Q: What does r2SCAN+rVV10 give for Al3GaBP5 in No. 8 (-2% strain applied along the [001] axis)?
A: The calculated band gap is 1.17 eV.

Q: What does GGA-PBEsol give for AuAlTeSe in No. 99 (under 4 GPa pressure)?
A: The volume is 20.8 Å³ per atom.

Task: estimate the SCAN result for VMoN2 in No. 51.
Answer: calculated band gap 0.00 eV

Q: What does PET-OMAD-S+D3(BJ) (machine-learned potential) give for La3TaS7 in No. 63?
A: The volume is 22.2 Å³ per atom.

Task: estimate the BEEF-vdW result for HfPd6Ag in No. 38.
Answer: density of states within about 0.4 eV of the Fermi level 0.765 states/eV per atom

Q: What does r²SCAN give for Ti2GaAl3 in R-3m (on the lattice of Hf2GaAl3)?
A: The bulk modulus is 87 GPa.

Task: estimate the CHGNet 0.3.0 (machine-learned potential) result for TiCoSi in No. 62 (+1% strain applied along the [100] axis).
Answer: volume 13.2 Å³ per atom

Task: estimate the r²SCAN result for LuMn2Al5 in I4/mmm.
Answer: density 5.450 g/cm³, mean distance to the nearest neighbour 2.650 Å, lattice constant a 4.029 Å, lattice constant c 15.76 Å and mean distance from the Lu site to its 12 nearest neighbours 2.937 Å

Task: estimate the B1WC result for C2H2N2O in No. 62 (under 3 GPa pressure).
Answer: calculated band gap 5.09 eV

Q: What does PET-MAD-S 1.6 (machine-learned potential) give for In2CO in R-3m?
A: The volume is 14.8 Å³ per atom.

Q: What does GGA-PBEsol give for Ba2RhAu in No. 160?
A: The formation energy is -0.35 eV per atom.

Task: estimate the LDA result for VIr2 in No. 63 (remark: doubtful: it includes the strain energy of another functional's geometry).
Answer: formation energy -0.43 eV per atom

Q: What does HSE give for Pb2Cd2SnS5 in I4mm (+0.5% biaxial strain in the (110) plane)?
A: The strain normal to the (110) plane is -0.124 %.

Q: What does r²SCAN give for ordered Hg0.4Cd0.6S0.8Te0.2 in No. 160 (+2.25% biaxial strain parallel to (10-10))?
A: The volume is 28.0 Å³ per atom.

Task: estimate the MS-PBEl result for Ta3B4 in No. 71.
Answer: formation energy -0.74 eV per atom

Q: What does GGA-PBEsol give for Ir2Cu3Al3 in No. 156 (+0.5% biaxial strain parallel to (0001))?
A: The density of states within about 0.2 eV of the Fermi level is 0.330 states/eV per atom and the energy relative to the unstrained cell is 0.429 meV/atom.

Q: What does r2SCAN+D3(BJ) give for C10H6Tl2F4N4 in No. 12 (under 2 GPa pressure) (remark: without LO-TO splitting)?
A: The highest zone-center phonon is 3285 cm⁻¹.

Q: What does GGA-PBEsol give for Ca4Bi2O in I4/mmm?
A: The volume is 25.8 Å³ per atom.

Task: estimate the HSE result for Sr3Ru2O7 in No. 139.
Answer: magnetic moment 0.35 μB per atom

Q: What does r²SCAN give for Sr6ZnAl in No. 65?
A: The density of states within about 0.4 eV of the Fermi level is 0.906 states/eV per atom.

Q: What does GGA-PBEsol give for NbMo2Ni in No. 166?
A: The formation energy is 0.28 eV per atom.

Task: estimate the r²SCAN result for In2O3 in No. 12 (+3% biaxial strain parallel to (001)).
Answer: volume 12.7 Å³ per atom
When unstrained In2O3 (R-3c) is measured, the volume is 12.61 Å³/atom (diffraction).

Q: What does r²SCAN give for Sr3Al3Si2SbO14 in P321?
A: The electron effective mass is 0.49 electron masses.

Q: What does r2SCAN+D3(BJ) give for C16H6Cl2N4 in P21/c?
A: The electron effective mass is 2.51 electron masses.

Q: What does EAM (force field) give for Co3Ni2Cu2 in No. 160?
A: The bulk modulus is 155 GPa.

Task: estimate the r2SCAN+D3(BJ)-ATM result for C14H4O12 in No. 2 (remark: doubtful: it includes the strain energy of another functional's geometry).
Answer: formation energy -0.23 eV per atom

Q: What does AM05 give for ordered Hf0.5Zr0.5O2 in No. 115 (-1.2% biaxial strain parallel to (001))?
A: The hole mass (harmonic mean over directions) is 1.145 m_e.

Task: estimate the r²SCAN result for Ba3RhC3N3 in No. 176 (-0.8% strain applied along the [11-20] axis).
Answer: lattice constant c 5.817 Å, density 4.569 g/cm³, mean distance to the nearest neighbour 1.754 Å, shortest distance from Ba to its first shell of neighbours 2.743 Å, longest distance from Ba to its first shell of neighbours 3.585 Å and mean transverse strain 0.258 %
When unstrained Ba3RhC3N3 (P63/m) is measured, a = 9.233, c = 5.816 Å (293 K, synchrotron powder diffraction).

Q: What does r²SCAN give for Ag4CuAuNb2Te8 in No. 119?
A: The volume is 31.5 Å³ per atom.

Task: estimate the MACE-MPA-0 (machine-learned potential) result for Hg3Zn3SSe5 in No. 156.
Answer: formation energy -0.43 eV per atom

Q: What does GGA-PBEsol give for PbB2S4 in No. 97?
A: The lowest optical phonon at the zone centre (negative if imaginary) is 41.07 cm⁻¹.

Q: What does GGA-PBEsol give for BaAg2ZnPb in No. 44?
A: The volume is 24.8 Å³ per atom.